1. tetragonal AsF2OSbSr2Ti2 [I4mm, no. 107], (100) surface plane, 8.1 Å thick: HISS+SOC calculated band gap 0.18 eV
2. tetragonal Ba2Bi3O2Sr4 [I4/mmm, no. 139], (101) surface plane, 14.9 Å thick: HSE06 calculated band gap 0.00 eV
3. LiScPdSn [F-43m], (110) surface, 11.4 Å film: LDA calculated band gap 0.00 eV
4. tetragonal CoMg2Sc2 [I4/mmm, no. 139], (001) surface plane, 10.0 Å thick: HSE06 calculated band gap 0.00 eV
5. monoclinic MoPtSe6V [Cm, no. 8]: rVV10 calculated band gap 0.00 eV
6. monoclinic MoS2Se6Ti2Zr [C2, no. 5]: PBEsol+DMFT calculated band gap 0.00 eV
7. La2PtPd, (11-20) film, about 8 Å thick ({110} on the underlying cubic axes), with Gd for the outermost La: HSE06 calculated band gap 0.00 eV
8. Sc5Fe [P-1]: r2SCAN calculated band gap 0.00 eV
9. Mo4Nb3W4, (100)-oriented film, roughly 14 angstroms thick, using the ordered phase's crystallographic axes, outermost tungsten atoms replaced by tantalum: PBEsol calculated band gap 0.00 eV
10. tetragonal phosphonium bromide [P4/nmm, no. 129], 2D form, N = 2 layers: HISS calculated band gap 5.13 eV
11. Sn3Ge5Te8 [Cm]: HSE06 calculated band gap 0.36 eV
12. cubic strontium fluorotitanate [Fm-3m, no. 225], (001) surface plane, 12.8 Å thick: r2SCAN calculated band gap 5.16 eV
13. monoclinic ordered In0.8Al0.2As [Cm, no. 8]: PBEsol (remark: doubtful: the gap is so narrow that the bands may be crossed or inverted) calculated band gap 0.02 eV
14. Ag3AsS4 [Pmn21], (100) surface, 7.7 Å film: PBEsol calculated band gap 1.38 eV
15. tetragonal Co2CrFe [I-4m2, no. 119], (100) surface plane, 3.5 Å thick: LDA calculated band gap 0.00 eV
16. hexagonal GeLa2Ni3 [P-6m2, no. 187], (11-20) surface plane, 8.2 Å thick: PBEsol calculated band gap 0.00 eV
17. orthorhombic CaInMg [Pnma, no. 62], (001) surface plane, 17.5 Å thick: HSE06 calculated band gap 0.00 eV
18. AuIn2 [Fm-3m], (311) surface, 9.9 Å film: HSE06 calculated band gap 0.00 eV; vs observed: bulk AuIn2 (Fm-3m): band gap 0 eV (a metal, no gap)
19. trigonal Ba3MnO6Sb2 [P-3m1, no. 164]: HSE06 calculated band gap 0.00 eV
20. monoclinic In4La3Mg2 [C2/m, no. 12], (010) surface plane, 7.4 Å thick: HSE06 calculated band gap 0.00 eV
21. tetragonal AsCd2Na2P [P-4m2, no. 115]: mTASK calculated band gap 1.06 eV
22. cubic CoHfIrZr [F-43m, no. 216]: r2SCAN+rVV10 (remark: not the ground state) calculated band gap 0.00 eV
23. orthorhombic Al3HfNiRh2Zr2 [Amm2, no. 38], (010) surface plane, 6.1 Å thick: HSE06 calculated band gap 0.00 eV
24. orthorhombic NiPd2 [Immm, no. 71], (001) surface plane, 12.2 Å thick: HISS calculated band gap 0.00 eV